DFT results

Crystal & Space group & System & Method & Result & experiment \\
\hline
AgHF$_2$ & I4/mcm & - & DFT (r2SCAN) & mean atomic volume 11.0 Å3/atom & - \\
(110)-oriented alpha-ZrSi surface & - & - & DFT (r2SCAN) & work function 3.67 eV & - \\
Al8AsP7 & P2/m & - & DFT (r2SCAN) & magnetization M 0.00 μB per atom & - \\
YBi$_2$O$_6$ & I4/mmm & - & r²SCAN+rVV10 & magnetization M 0.00 μB per atom & - \\
NaZnInS$_3$ & R3m & - & DFT (r2SCAN) & mean atomic volume 20.5 Å3/atom & - \\
Sm$_2$Ni$_2$In & Cmmm & - & DFT (r2SCAN) & formation energy from the elements -0.51 eV/atom & - \\
W$_5$Re$_2$O$_{22}$ & C2 & - & r²SCAN with spin-orbit coupling & E$_g$ (r2SCAN+SOC) 2.33 eV & - \\
Be$_2$Al$_5$Si$_2$As$_9$ & C222 & Ga$_\text{Si}$ & the study of a defect (r²SCAN, against HSE06's band edges) & defect formation energy E$_f$ (E$_F$ at midgap, most favorable chemical potentials) -0.16 eV & - \\
K$_{11}$La$_{13}$N$_2$S$_{23}$ & Pm & - & hybrid DFT (HSE06) & theoretical electronic band gap 1.08 eV & - \\
Ta2Ir2AlSb & I-42d & (110) surface & DFT (PBEsol) & surface energy γ 2.38 J/m² & - \\
(100)-oriented PbICl surface & P4/nmm & - & r²SCAN+rVV10 & surface energy γ 0.28 J/m² & - \\
BaLaNi$_4$In$_4$ & P2/m & - & DFT (PBEsol) & magnetization M 0.00 μB per atom & - \\
Ga$_{36}$AsN$_{35}$ & P3m1 & - & DFT (r2SCAN) & incompressibility 190 GPa & - \\
MnFe3Pd4 & P4mm & - & DFT (r2SCAN) & formation energy from the elements -0.15 eV/atom & - \\
BaSr4Zn2TiN6 & P4/nmm & - & hybrid DFT (HSE06) & theoretical direct gap E$_g$^dir 1.60 eV & - \\
(11$\bar{2}$0)-oriented Al$_4$RhF$_{15}$ surface & R$\bar{3}$ & - & DFT (r2SCAN) & E$_{ads}$ of CO (this calculation's functional) -2.69 eV; bond length of adsorbed CO 1.126 angstrom & - \\
(11$\bar{2}$0)-oriented AlSb surface & P6$_3$mc & - & DFT (r2SCAN) & surface energy γ 0.62 J/m² & - \\
ThZr$_2$O$_6$ & C2/m & - & DFT (r2SCAN) & electronic part of the relative permittivity (ε$_{el}$) 4.16; frequency of the lowest-lying optic mode at the zone centre 105 cm⁻¹; highest Γ-point phonon frequency including LO–TO splitting 741 cm⁻¹ & - \\
YCuS$_2$ & Pnma & - & DFT (r2SCAN) & magnetization M 0.00 μB per atom & - \\
ScNiB3 & P-6m2 & - & DFT (r2SCAN) & density 4.85 g/cc; signed distance to the hull of all other phases (positive above) 143 meV per atom; E$_{coh}$ per atom 5.96 eV/atom; total DOS at the Fermi energy 0.35 per eV per atom & - \\
RbSc$_3$Hf$_2$N$_6$ & P$\bar{3}$m1 & element: Rb & r²SCAN, harmonic & minimum optical phonon frequency at q = 0 (r2SCAN, imaginary given as negative) 50 cm⁻¹; highest Γ-point phonon frequency without LO-TO splitting (r2SCAN) 657 cm⁻¹; lowest r2SCAN vibrational frequency among modes that double the unit cell (negative for an imaginary mode) 26 cm⁻¹; frequency of the most unstable phonon mode from r2SCAN (negative, or 0 if all modes are stable) 0 cm⁻¹; maximum phonon frequency (r2SCAN) 679 cm⁻¹; mean vibrational frequency from the r²SCAN functional 348 cm⁻¹ & - \\
Zr$_{15}$MoO$_6$N$_{18}$ & R3 & - & DFT (r2SCAN) & magnetization M 0.00 μB per atom & - \\
LaAg2Cd8Tl & I41/amd & - & DFT (r2SCAN) & mean atomic volume 22.3 Å3/atom & - \\
mawsonite (Cu$_6$Fe$_2$SnS$_8$) & - & - & DFT (r2SCAN) & mean atomic volume 17.9 Å3/atom & volume 18.22 Å³/atom (diffraction) \\